First-principles data

crystal; symmetry; case; theory; result; expt.
RhCd2; P4/mmm; -; r2SCAN; net magnetization 0.00 μB/atom; -
Cs2PbHgI6; I4/m; -; r²SCAN+rVV10; atomic volume 44.6 Å3/atom; -
BeCO3; Ama2; -; r2SCAN; net magnetization 0.00 μB/atom; -
MgTh2N2S2; R-3m; -; r2SCAN; formation energy -2.08 eV/atom; -
SrNiCuGe; R3m; wavelength: 633, thickness: 10; PBEsol; "C*ab 10; solar absorptance of a flat surface 42 %; T_vis (10 nm film) 46 %; hyperbolic window width ΔE 0.35 eV"; -
ScAuSi; P-6m2; -; r2SCAN; atomic volume 17.7 Å3/atom; volume = 17.42 Å³/atom (diffraction)
Sc2PS; R-3m; -; r²SCAN+rVV10; "ρ 3.50 g/cc; formation energy ΔEcp relative to the most competing phases -2 meV atom⁻¹; cohesive energy 5.75 eV/atom; Fermi-level density of states 0.36 per eV per atom"; -
CuAlSn2P4; I-4; -; r²SCAN+rVV10; averaged effective mass of the heavier carrier type (electron or hole) 0.40 m_e; -
Y3InSb4O16; P2; -; r2SCAN; net magnetization 0.00 μB/atom; -
Cr2SnS4; P2/m; -; r²SCAN+rVV10; "ρ 4.16 g/cc; formation energy ΔEcp relative to the most competing phases 65 meV atom⁻¹; cohesive energy 4.16 eV/atom; Fermi-level density of states 0.05 per eV per atom"; -
Li3AuS2; Ibam; -; r²SCAN+rVV10; atomic volume 16.8 Å3/atom; volume = 17.04 Å³/atom (153 K, diffraction)
RbIn4; I4/mmm; -; r²SCAN+rVV10; "ρ 5.99 g/cc; formation energy ΔEcp relative to the most competing phases -40 meV atom⁻¹; cohesive energy 2.52 eV/atom; Fermi-level density of states 0.26 per eV per atom"; -